O4SiTi (F-43m), applied [110]–[001] shear of +2.4%; PET-MAD-S 1.6 (machine-learned potential); energy difference ΔE with respect to the unstrained lattice 1.195 meV/atom; shearing stress (τ) 0.808 GPa
Si2GeO6 (C2); MACE-MPA-0 (machine-learned potential); average volume per atom 13.6 Å^3/atom
ordered Ge0.75Si0.25 (P-6m2), +1% uniaxial strain parallel to [0001]; Tersoff (force field); energy difference ΔE with respect to the unstrained lattice 1.075 meV/atom; stress along the uniaxial loading direction (positive for tension) 1.565 GPa
marcasite-type As2Os; r2SCAN; Hill-averaged shear modulus G_H 135.5 GPa; isotropic Young's modulus in the Voigt–Reuss–Hill (VRH) scheme 325.6 GPa; polycrystalline Poisson's ratio ν (Hill average) 0.201; aggregate compressional wave velocity V_P 5.720 km/s; polycrystalline shear wave velocity 3.498 km/s
CoFeNi (Imm2), biaxial ε_∥ = +2%, (001) plane; PBE; longest Fe bond length in the first coordination shell 2.550 angstrom; lattice strain Δd/d_0 of the (001) planes -1.277 %
Heusler MnRh2Sn (Fm-3m); PET-OMat-S (machine-learned potential); average volume per atom 15.6 Å^3/atom [experiment: volume 15.27 Å³/atom (diffraction)]
ClLi4P (R-3m), biaxial ε_∥ = +2%, (0001) plane; PBEsol; electron band mass 0.31 m₀
Co3PtS2Si (R-3m); PBEsol; density ρ 8.435 g/cm^3; average nearest-neighbour interatomic distance 2.256 angstrom; unit-cell edge length a 4.852 angstrom; lattice parameter c 13.44 angstrom; mean bond length between the Si site and its 8 nearest neighbours 2.534 angstrom
Fe2HfO6Sr (R3); MACE-MPA-0 (machine-learned potential); average volume per atom 12.3 Å^3/atom
Sb2Si (Pa-3); PET-OMAD-S (machine-learned potential); average volume per atom 24.3 Å^3/atom
ILiO6Pb2 (Fm-3m); optB88-vdW (remark: doubtful: it includes the strain energy of another functional's geometry); enthalpy of formation -1.03 eV per atom
ordered Ta0.5Nb0.5N (C2/m), -2.4% uniaxial strain parallel to [100]; r2SCAN; density of electronic states g(E) within roughly 0.2 eV on either side of the Fermi level 0.305 states/eV per atom; stress along the uniaxial loading direction (positive for tension) -7.519 GPa
Cu4ICl3 (P-43m), -3% biaxial strain in the (111) plane, other dimensions held; PBEsol (remark: without LO-TO splitting); top zone-centre optical mode 293 1/cm
ordered AlSb0.25As0.75 (P-43m); GW (G₀W₀@PBEsol); computed band gap 1.23 eV
4H-SiC (P63mc), -0.8% uniaxial strain along [0001]; PBEsol; lowest zone-center optical phonon frequency (negative if imaginary) 188.6 1/cm; average ε_∞ 7.190 [experiment: unstrained SiC (4-layer polytype, P63mc): electronic permittivity 6.78 (along c, fit to measured refractive indices)]
KO4SrV (Pnma), biaxial ε_∥ = -3%, (100) plane; PBE; longest Sr bond length in the first coordination shell 2.743 angstrom; lattice strain Δd/d_0 of the (100) planes 1.938 %
C2V (P6/mmm), lattice fixed to that of VB2; MACE-MPA-0 (machine-learned potential) (remark: without LO-TO splitting); top zone-centre optical mode 271 1/cm
Ir2Mn5Mo (Amm2), biaxial ε_∥ = +1.6%, (010) plane; PBEsol; longest Mn bond length in the first coordination shell 2.814 angstrom; lattice strain Δd/d_0 of the (010) planes -1.048 %
NiAs-type MnO (P63/mmc); PBE; maximum spin magnetic moment on a single atom 3.951 μ_B [experiment: MnO (rock-salt, Fm-3m): ordered moment 4.7 μB (for Mn)]
ZrS2, sheet, on the lattice of SnS2; PBEsol; IP 6.39 eV
FeMn2Ni (P2/m), biaxial ε_∥ = +0.8%, (001) plane; MEAM (force field); average volume per atom 12.0 Å^3/atom
AgInSe2 (P4/nmm), biaxial ε_∥ = +1.5%, (001) plane; PBEsol; unit-cell edge length a 3.972 angstrom; lattice parameter c 11.21 angstrom; density ρ 7.145 g/cm^3; average nearest-neighbour interatomic distance 2.742 angstrom; shortest In nearest-neighbour distance 2.671 angstrom; longest In bond length in the first coordination shell 2.843 angstrom [experiment: unstrained AgInSe2 (chalcopyrite, I-42d): density 5.81 g/cm³ (X-ray)]
Al5AuCo4 (Cm); PET-OMat-S (machine-learned potential); enthalpy of formation -0.34 eV per atom
ordered InP0.5Sb0.5 (P3m1); r2SCAN; average volume per atom 30.3 Å^3/atom